PBEsol predicts that CsRbLa2O4 [P-6m2] (-1.5% biaxial strain in the (0001) plane) has a strain energy per atom of 5.513 meV/atom and a mean in-plane normal stress in the tension-positive convention of -3.013 GPa.
PET-OMat-S+D3(BJ) (machine-learned potential) gives S [P3_221, no. 154] (+1.5% strain along the [0001] axis, no transverse cell relaxation) (remark: doubtful: it relaxed to a cell whose proportions differ from the given one's by over 8%) a lowest ω_opt(Γ) (< 0 if imaginary) of 38.05 1/cm.
In experiments on unstrained TaPd2 (Immm), the volume is 15.36 Å³/atom (diffraction). HSE06 gives TaPd2 [Immm] (-1.5% uniaxial strain along [001]) a mean atomic volume of 15.4 Å³/atom.
HSE06 gives NiMnO2 [Cmmm, no. 65] (under 12 GPa pressure) (remark: doubtful) a calculated bandgap of 1.20 eV.
evGW0@r²SCAN predicts that SnBe2SiAs4 [I-4, no. 82] ((110)-plane biaxial strain: +1.6%) has a calculated direct gap Eg,dir of 1.571 eV.
optB88-vdW predicts that V3S2 [I4/mmm, no. 139] (constrained to the Ta3S2 lattice) has a DOS near EF (about ±0.2 eV) of 0.988 states/eV per atom.
PBEsol gives WTiSiGe [Pmm2] (remark: without LO-TO splitting) a top zone-centre optical mode of 403 1/cm.
GW (G₀W₀@r²SCAN) predicts that ordered Na2Se0.5S0.5 [P4/mmm, no. 123] has a calculated bandgap of 4.09 eV.
PBEsol gives MnFePd [I4mm] (remark: not the ground state) a DOS near EF (about ±0.2 eV) of 0.814 states/eV per atom, a mean Fermi velocity ⟨vF⟩ of 2.743 10⁵ m/s, a near-EF spin polarization of -41.36 %, a shear modulus (VRH average) of 67.14 GPa, an isotropic Young's modulus in the Voigt–Reuss–Hill (VRH) scheme of 177.1 GPa and a highest spin moment of any atom of 3.448 Bohr magnetons.
vdW-DF3-opt1 predicts that Sc2Se3 [Pnma, no. 62] (+4.5% biaxial strain in (001), no Poisson relaxation) has a strain energy per atom of 44.12 meV/atom and a mean in-plane normal stress in the tension-positive convention of 6.969 GPa.
PET-OMat-S (machine-learned potential) gives AlV7 [Cmmm, no. 65] an E_f of -0.08 eV/atom.
PBEsol gives MgCd3S2Te2 [R3m, no. 160] (remark: doubtful: the gap is so narrow that the bands may be crossed or inverted) a calculated direct gap Eg,dir of 0.074 eV.
HSE06 predicts that GaTi2C [R3m, no. 160] has a DOS near EF (about ±0.2 eV) of 0.219 states/eV per atom and a mean Fermi velocity ⟨vF⟩ of 6.049 10⁵ m/s.
PET-OMat-S (machine-learned potential) gives Al4GaN2As3 [R3m, no. 160] a single-crystal elastic constant C44 of 34.14 GPa, a Poisson's ratio (Voigt–Reuss–Hill average) of 0.318, an empirically predicted hardness HV of 5.322 GPa, a longitudinal acoustic velocity (polycrystalline average) of 5.749 km/s, a polycrystalline transverse sound velocity of 2.973 km/s and a Debye characteristic temperature from elastic data of 378.6 K.
r²SCAN+SOC gives Zr4CdGa [I422] (+2% uniaxial strain along [110], other dimensions held) a DOS near EF (about ±0.2 eV) of 1.019 states/eV per atom, a strain energy per atom of 4.124 meV/atom and an applied uniaxial stress (σ > 0 for tension) of 3.087 GPa.
SevenNet-l3i5 (machine-learned potential) gives InTi4O2S [P-6m2, no. 187] a bulk modulus B0 of 165 GPa.
HSE06 gives InAgSeTe [Cc, no. 9] a mean bond length at the Se site for 4-fold coordination of 2.653 angstrom.
HSE06 predicts that Pd2Zr [I4/mmm, no. 139] has an E_f of -0.95 eV/atom.
mBJ predicts that Zn4CdMgO6 [P3m1, no. 156] has a calculated bandgap of 1.68 eV.
PBEsol predicts that ordered LaSn0.25Ge0.75 [Cm, no. 8] ((010)-plane biaxial strain: -3%) (remark: without LO-TO splitting) has a top zone-centre optical mode of 179 1/cm.
WC gives Cu2CoLa [R3m, no. 160] an E_f of 0.03 eV/atom.
MACE-MPA-0 (machine-learned potential) predicts that Sc3Ir2Ag [Cmmm] has a mean atomic volume of 17.7 Å³/atom.
PBEsol gives W3Nb2Zr [P4/mmm, no. 123] a DOS near EF (about ±0.2 eV) of 0.977 states/eV per atom, a shear modulus (VRH average) of 62.14 GPa, an isotropic Young's modulus in the Voigt–Reuss–Hill (VRH) scheme of 170.1 GPa, a single-crystal elastic constant C11 of 320.8 GPa, a single-crystal elastic constant C12 of 171.0 GPa and a single-crystal elastic constant C13 of 162.0 GPa.
MACE-MPA-0 (machine-learned potential) predicts that Al3Rh4Ti [I4/mmm, no. 139] has a mean atomic volume of 13.9 Å³/atom.